We ran r2SCAN+rVV10 on SiTe (R3m) (no spin) and found that its formation energy per atom is 0.2 eV/atom.
We ran r2SCAN+rVV10 on GaO(OH) (R3m) and found that its formation energy per atom is -1.7 eV/atom. As measured, GaO(OH) (Pnma) has a formation enthalpy of -705.1 kJ/mol (powder, from solubility measurements and heat-capacity entropy).